First-principles data

With TM, we obtain for BaCuInSn (space group R3m) (keeping the BaPdInSn lattice) a density of electronic states g(E) within roughly 0.2 eV on either side of the Fermi level of 0.563 states/eV per atom and a mean Fermi speed of 3.696 10⁵ m/s.
Calculations on Na2BeS2 (space group Ibam) with PBEsol yield a static dielectric constant of 9.1.
Calculations on TaAgCo2 (space group P4/mmm) with r2SCAN (remark: doubtful: two programs disagree under PBEsol) yield a polarization-averaged intraband plasma energy of 2.196 eV and an ωp (basal plane) of 2.157 eV.
With HSE06, we obtain for SrCaMg4In2Sn2 (space group Amm2) a density of electronic states g(E) within roughly 0.2 eV on either side of the Fermi level of 0.226 states/eV per atom.
Calculations on TaZr2Mn (space group Immm) with HISS yield a calculated band gap Eg of 0.00 eV.
Calculations on ZnMg3SeTeS2 (space group Pmm2) with r2SCAN+D4 yield a mean high-frequency relative permittivity of 4.725 and a direction-averaged n(0) of 2.174.
Calculations on alpha-As2Te3 (space group C2/m) ((001) biaxial strain, ε∥ = +2%, ε⊥ = 0) with r2SCAN+D3(BJ) (remark: without LO-TO splitting) yield a top zone-centre optical mode of 203 1/cm. In experiments on unstrained As2Te3 (alpha, monoclinic, C2/m), the highest zone-centre phonon is 200 cm⁻¹ (powder, 300 K, Raman spectroscopy).
Calculations on KBaBi (space group F-43m) with HSE06 yield a calculated band gap Eg of 1.24 eV.
With PET-OMat-S+D3(BJ) (machine-learned potential), we obtain for Cu2InGaSe4 (space group I-4) (remark: without LO-TO splitting) a top zone-centre optical mode of 233 1/cm.
With r2SCAN, we obtain for Nb5WSn2 (space group P-4m2) (remark: doubtful) a phonon-limited in-plane resistivity ρab at 300 K of 157.2 μΩ cm, a phonon-induced electrical resistivity in the c direction at 300 K of 210.6 μΩ cm, a dimensionless electron–phonon coupling λel-ph of 1.366 and an electron mean free path at 300 K of 1.030 nm.
Calculations on RuCoAl (space group Cmcm) (+0.8% biaxial strain in the (001) plane) with optB88-vdW yield a density of electronic states g(E) within roughly 0.2 eV on either side of the Fermi level of 1.064 states/eV per atom, a spin polarization around the Fermi energy of -34.93 % and a largest atomic spin magnetic moment of 1.577 μ_B.
Calculations on Na2BaP2 (space group I4/mmm) with PET-OMAD-S (machine-learned potential) yield an enthalpy of formation of -0.63 eV/atom.
With HSE06, we obtain for CaO2 (space group C2/c) a calculated lowest direct bandgap of 5.511 eV.
Calculations on Hf2Ta3NbN6 (space group P-6m2) with PBEsol yield a room-temperature resistivity of 30.0 μΩ cm.
Calculations on ScGa2AlN4 (space group P3m1) (ε_biax = -3% in the (0001) plane) with LDA yield an atomic volume of 11.1 Å3/atom.
Calculations on W2AuPd3 (space group Pmm2) with PBEsol (remark: without LO-TO splitting) yield a top zone-centre optical mode of 219 1/cm.